Calculated properties

Task: estimate the DFT-HSE06 result for GaO3Sc [P6_3cm].
Answer: calculated least direct gap 5.07 eV and calculated band gap with spin-orbit coupling 4.95 eV

Q: What does r2SCAN+rVV10 give for a (21-31) slab of Hf3O [R-3c]?
A: The surface energy is 2.45 J/m².

Q: What does G0W0@r2SCAN, with the vacuum from r2SCAN give for the (0001) surface of CaSnO3 [R-3]?
A: The ionisation energy by G0W0 is 5.82 eV and the electron affinity by G0W0 is 0.35 eV.
As measured, CaSnO3 (Pnma) has an ionisation energy of 8.305 eV (film, 12 nm, in situ UPS).

Task: estimate the DFT-r2SCAN result for CLu2Se [P6_3/mmc].
Answer: density 9.85 g/cm³, energy above competing phases -96 meV/atom and cohesive energy 6.10 eV/atom

Q: What does DFT-r2SCAN give for LiTmSiO4 [Pnma] (remark: 4f moments left out)?
A: The magnetic moment is 0.00 μB per atom.

Q: What does DFT-r2SCAN give for Ba24GeNb15O64 [R3m]?
A: The volume is 17.4 Å³ per atom.

Task: estimate the DFT-r2SCAN result for a (001) slab of Ca2GaIr2 [Immm].
Answer: work function 2.07 eV

Task: estimate the the study of a defect (r2SCAN+rVV10, against HSE06's band edges) result for interstitial N in Ag2InGaTe2Se2 [C2].
Answer: defect's formation energy in mid-gap, under the growth that favours it 3.42 eV and interstitial's formation energy in mid-gap, from its element 2.39 eV

Q: What does DFT-r2SCAN give for a (111) slab of Ni4ScSn [F-43m] (without spin polarization)?
A: The surface energy is 1.65 J/m².

Task: estimate the RPA, on RPBE's structures result for a (100) slab of rock salt tantalum(IV) carbide [Fm-3m] (sites: 1).
Answer: adsorption energy of CO in the RPA -0.57 eV

Q: What does DFT-r2SCAN give for a B_{i} center in Co3Ni [P6_3/mmc]?
A: The binding energy of one added B atom is -0.93 eV, the volume that one added B atom takes up is 9.2 Å³ and the change of the cell's net moment with one B atom added is 0.55 μB.

Task: estimate the DFT-r2SCAN result for a (111) slab of double perovskite barium magnesium tungstate.
Answer: surface energy 1.24 J/m²